Calculated properties

Formula & Space group & System & experimental value & Method & Remark & Result \\
\hline
ScBN2 & Amm2 & - & - & MACE-MPA-0 (machine-learned potential) & doubtful: it includes the strain energy of another functional's geometry & energy of formation -0.85 eV/atom \\
Sn3Se4Te2 & P-3m1 & biaxially strained by -2% in the (0001) plane & - & r2SCAN & doubtful: the k-mesh, or the interpolation on it, may be too coarse & density of states within about 0.2 eV of the Fermi level 0.235 states/eV per atom \\
SnSiO4 & Fmmm & pressurized to 6 GPa & - & HSE06@PBE & - & calculated smallest direct gap 4.559 eV \\
Sn2Pb2SSe3 & Pm & at 2 GPa & - & LDA & - & calculated band gap 0.49 eV \\
TiTa8AlC6 & P-6m2 & - & - & r2SCAN & doubtful & energy of formation -0.65 eV/atom \\
Tl2LiSbI6 & Fm-3m & - & - & r2SCAN & - & energy of formation -0.78 eV/atom \\
GeBi2Te4 & - & two-dimensional crystal & - & rev-vdW-DF2 & - & hole mass (harmonic mean over directions) 0.579 m_e; mean in-plane Young's modulus of the sheet 76.70 N/m \\
CsRe2P2 & I4/mmm & - & - & PBEsol & - & lowest optical phonon at the zone centre (negative if imaginary) 63.54 cm⁻¹ \\
MnFe2CoNi8 & Pmm2 & under biaxial strain of +1.6% in the (010) plane, other dimensions fixed & - & PBEsol & - & net moment 1.32 μB/atom \\
SnGeHfSiO8 & Imm2 & - & - & PBEsol & - & transverse speed of sound in a polycrystal 4.081 km/s; elastic Debye temperature 619.4 K \\
HgZnTe2 & P-4m2 & - & - & PBEsol & - & energy of formation -0.27 eV/atom \\
TiWN & Cm & - & - & r2SCAN & - & lattice constant a 5.123 Å; lattice constant b 8.887 Å; lattice constant c 4.777 Å; density 11.26 g/cm³; mean distance to the nearest neighbour 2.077 Å; β of the conventional cell 90.24 ° \\
MgAlSe2I & P2/m & +1.8% shear, axes [001] and [010] & - & PBE0@PBE & - & calculated smallest direct gap 2.925 eV \\
Na5SrCaP3 & I-4m2 & - & - & PET-OMat-S+D3(BJ) (machine-learned potential) & without LO-TO splitting & top optical phonon 261 cm-1 \\
CdMnTe2 & P4/mmm & on the lattice of CdZnTe2 & - & PBE & - & net moment 1.21 μB/atom \\
alpha-Si3N4 & - & biaxially strained by -2.4% in the (10-10) plane & unstrained Si3N4 (P31c): volume = 10.49 Å³/atom (diffraction) & PBE & - & volume 10.3 Å³/atom \\
W2MoReS8 & P3m1 & pressurized to 8 GPa & - & PBE+D3(BJ) & - & volume 15.6 Å³/atom \\
TiNiSi4 & F222 & - & - & WC & - & density of states within about 0.2 eV of the Fermi level 0.602 states/eV per atom \\
TiMoCN & P3m1 & on the lattice of ZrMoCN & - & WC & - & calculated band gap 0.00 eV \\
Ge3Si & C2/m & +1% strain applied along the [001] axis & - & Tersoff (force field) & - & lowest optical phonon at the zone centre (negative if imaginary) 112.9 cm⁻¹ \\
cubic perovskite BaIrO3 & - & - & volume = 13.79 Å³/atom (diffraction) & CHGNet 0.3.0 (machine-learned potential) & - & volume 13.6 Å³/atom \\
TiCoGeSi3 & C2 & - & - & PBEsol & - & density of states within about 0.2 eV of the Fermi level 0.668 states/eV per atom \\
Ge2SeS & P4/mmm & - & - & PET-OMat-S (machine-learned potential) & - & volume 21.5 Å³/atom \\
alpha-SnO & P4/nmm & - & a = 3.8, c = 4.84 Å (tetragonal), density = 6.45 g/cm³ (tP4) & PBE+D3(BJ) & - & lattice constant a 3.838 Å; lattice constant c 4.760 Å; density 6.383 g/cm³; mean distance to the nearest neighbour 2.241 Å; shortest distance from Sn to its first shell of neighbours 2.241 Å; longest distance from Sn to its first shell of neighbours 2.241 Å \\
W2MoSi6 & C2/m & -0.75% strain applied along the [100] axis & - & PET-OMat-S (machine-learned potential) & - & energy relative to the unstrained cell 1.019 meV/atom; uniaxial stress, positive in tension -3.209 GPa \\
BGaAlP3 & Imm2 & - & - & PET-MAD-S 1.6 (machine-learned potential) & - & elastic Debye temperature 588.9 K \\
SnS2 & - & two-dimensional crystal, uniaxial strain εxx = +2%, x ∥ shortest lattice vector & - & MACE-MPA-0 (machine-learned potential) & - & lowest optical phonon at the zone centre (negative if imaginary) 191.9 cm⁻¹ \\
Na3SbO3 & I-43m & at 3 GPa & - & PBEsol & - & calculated band gap 3.05 eV \\
WMoS2Se2 & P3m1 & -0.75% biaxial strain in the (0001) plane & - & optB86b-vdW & - & mean electron mass 0.51 m_e \\
Zn5S4Se & I-4m2 & -2.4% biaxial strain in the (001) plane & - & optB88-vdW & - & mean electron mass 0.15 m_e \\
In2Ga2Se3Te & P3m1 & - & - & PBE+D4 & - & volume 28.4 Å³/atom \\
famatinite Cu3SbS4 & I-42m & biaxially strained by +1% in the (001) plane & - & PBEsol & - & density of states within about 0.2 eV of the Fermi level 0.263 states/eV per atom; energy relative to the unstrained cell 0.880 meV/atom; mean in-plane stress, positive in tension 0.774 GPa \\